{"formula": "wurtzite MgO (10-10) surface", "case": "5.7 Å thin film", "xc": "PBEsol", "mean nearest-neighbour distance [angstrom]": 1.897, "extent of the slab's atomic coordinates along the surface normal [angstrom]": 3.670, "closest atom–atom distance [angstrom]": 1.885}
{"formula": "Cr6Cu2CN", "sg": "Fm-3m", "xc": "MACE-MPA-0 (machine-learned potential)", "remark": "doubtful: the cell and its end members may not have kept one structure", "mixing energy relative to Cr3CuN and Cr3CuC in the Pm-3m structure [meV atom⁻¹]": -10.98}
{"formula": "NiCo2S4", "sg": "Fd-3m", "xc": "r²SCAN", "cell volume per atom [Å^3/atom]": 14.3}
{"formula": "In2NP (11-20) surface", "sg": "P3m1, #156", "case": "9.7 Å thin film", "xc": "PW91", "surface energy [J/m^2]": 0.40}
{"formula": "h-ZrRuP (10-10) surface", "sg": "P-62m, #189", "case": "22.2 Å thin film", "xc": "r²SCAN", "calculated E_gap [eV]": 0.00, "expt.": "bulk ZrRuP (hexagonal ZrRuSi type (ordered Fe2P), P-62m): band gap = 0 eV (a metal, no gap)"}
{"formula": "Pt3TeSe5", "sg": "P3m1, #156", "xc": "PBE+D3(BJ)", "unit cell dimension a [angstrom]": 3.826, "c [angstrom]": 14.51}
{"formula": "CaCo2P2 (100) surface", "sg": "I4/mmm, #139", "case": "7.6 Å thin film", "xc": "PBEsol", "surface energy [J/m^2]": 1.54}
{"formula": "Na2ZrMoO6", "sg": "R3, #146", "xc": "revTPSS", "remark": "doubtful", "hole effective mass (harmonic mean over directions) [m_e]": 3.275}
{"formula": "Mg4SeTe3", "sg": "P-4m2, #115", "case": "P_Se defect, 1/4 substitution", "xc": "LAK", "remark": "doubtful: it includes the strain energy of another functional's geometry", "substitution energy [eV]": 2.73}
{"formula": "GeBiSbSe4", "sg": "R3m, #160", "case": "isolated sheet, 2-layer slab", "xc": "rev-vdW-DF2", "mean nearest-neighbour distance [angstrom]": 2.811, "geometric thickness (center to center of the outermost atoms) [angstrom]": 23.71, "average interlayer spacing [angstrom]": 13.17}
{"formula": "Al2CS (11-20) surface", "sg": "R3m, #160", "case": "3.4 Å thin film", "xc": "PBEsol", "N(E) within ~0.2 eV of EF [states/eV per atom]": 0.500}
{"formula": "MgCdZnTe3", "sg": "P3m1, #156", "xc": "GLLB-SC", "hole effective mass (harmonic mean over directions) [m_e]": 0.286}
{"formula": "Sn2CGe", "sg": "Pmn21, #31", "case": "B_C defect, 1/8 substitution", "xc": "PBE", "remark": "doubtful: it includes the strain energy of another functional's geometry", "substitution energy [eV]": -1.26}
{"formula": "Heusler MnCo2Si", "sg": "Fm-3m, #225", "xc": "PBE", "N(E) within ~0.4 eV of EF [states/eV per atom]": 0.354, "spin polarisation of the electronic states near the Fermi level [%]": 66.72, "largest atomic spin magnetic moment [μ_B]": 2.851, "expt.": "ordered moment = 3.6 μB (L21, for Mn)"}
{"formula": "InSb2S4Cl", "sg": "C2/m", "case": "sheet, 1 layer", "xc": "PBE+D3(BJ)", "conduction band minimum below the vacuum level [eV]": 4.41}
{"formula": "wurtzite CdS (11-20) surface", "case": "8.3 Å thin film", "xc": "PBE0@PBE", "calculated E_gap [eV]": 3.53, "expt.": "bulk CdS (wurtzite, P63mc): band gap = 2.5 eV (bulk)"}
{"formula": "SC16 GaAs (110) surface", "case": "7.3 Å thin film", "xc": "HSE06", "remark": "doubtful: the cells may differ in a second way, such as a distortion that only some of them made, so their differences needn't come from the stated change", "calculated E_gap [eV]": 1.23, "expt.": "GaAs (phase not stated): band gap = 1.5 eV (single crystal, (110) face, n-type, tunneling gap at clean surface region, scanning tunneling spectroscopy)"}
{"formula": "Fe4TeS7", "sg": "R3, #146", "xc": "PET-OMat-S (machine-learned potential)", "aggregate shear-wave velocity VS [km/s]": 4.576, "elastic-constant Debye temperature TD [K]": 622.4}
{"formula": "Ni2GeSi (010) surface", "sg": "Pmc21, #26", "case": "16.9 Å thin film", "xc": "PBE", "N(E) within ~0.2 eV of EF [states/eV per atom]": 0.436}
{"formula": "delta′-Ti2N (110) surface", "sg": "I41/amd, #141", "case": "5.8 Å thin film", "xc": "PBEsol", "surface energy [J/m^2]": 2.99}
{"formula": "alpha-TiO (100) surface", "case": "9.7 Å thin film", "xc": "r²SCAN", "remark": "doubtful: it includes the strain energy of another functional's geometry", "surface energy [J/m^2]": 2.45}
{"formula": "HgSbS3", "case": "isolated sheet", "xc": "PBEsol", "electron band mass [m_e]": 0.35}
{"formula": "VSe2", "sg": "P-3m1, #164", "case": "isolated sheet, 2-layer slab", "xc": "LDA", "remark": "not the ground state", "N(E) within ~0.2 eV of EF [states/eV per atom]": 0.761, "largest atomic spin magnetic moment [μ_B]": 0.001}
{"formula": "Cs5AgSe2S", "sg": "Cm, #8", "xc": "PBE", "hole effective mass (harmonic mean over directions) [m_e]": 2.303, "mixing energy relative to Cs5AgSe3 and Cs5AgS3 in the P31m structure [meV atom⁻¹]": -0.243}
{"formula": "orthorhombic Ta3N5", "xc": "PBEsol", "unit cell dimension a [angstrom]": 3.884, "b-axis length [angstrom]": 10.22, "c [angstrom]": 10.24, "volumetric mass density [g/cc]": 10.01, "mean nearest-neighbour distance [angstrom]": 1.996, "closest atom–atom distance [angstrom]": 1.951, "expt.": "a = 3.886, b = 10.212, c = 10.262 Å (diffraction, on the paper's own axes), density = 9.85 g/cm³"}
{"formula": "CaSrZr2O6", "sg": "Amm2, #38", "xc": "mBJ", "remark": "doubtful", "hole effective mass (harmonic mean over directions) [m_e]": 1.957}
{"formula": "Cs2RbAgF6", "sg": "Fm-3m, #225", "case": "Cs_Rb⁰ defect, 40-atom simulation cell, with respect to the elemental phases", "xc": "MACE-MPA-0 (machine-learned potential)", "E_f [eV]": 0.21}
{"formula": "CuPt-ordered InGaAs2", "sg": "R3m, #160", "case": "Sn_Ga defect, 1/7 substitution", "xc": "r2SCAN+D3(BJ)", "substitution energy [eV]": 1.20}
{"formula": "Ge", "sg": "P-3m1", "case": "neutral O interstitial, under +1.5% of biaxial strain in the (0001) plane, 36-atom cell", "xc": "PBE", "calculated ε(lowest unoccupied) − ε(highest occupied) [eV]": 0.000}
{"formula": "CdCl2", "case": "Sb substituting for Cd in a sheet, 8.33% Sb", "xc": "r²SCAN", "geometric thickness (center to center of the outermost atoms) [angstrom]": 2.881, "average of the 6 shortest interatomic distances from the doping site [angstrom]": 2.842, "change in the in-plane area per atom [%]": 3.081}
{"formula": "GaAlSb2 (11-20) surface", "sg": "R3m, #160", "case": "8.7 Å thin film", "xc": "HSE06@PBE", "calculated minimum direct energy gap [eV]": 1.538}
{"formula": "Au3In2GaSb2", "sg": "Pmm2, #25", "xc": "PBE", "cell volume per atom [Å^3/atom]": 25.2}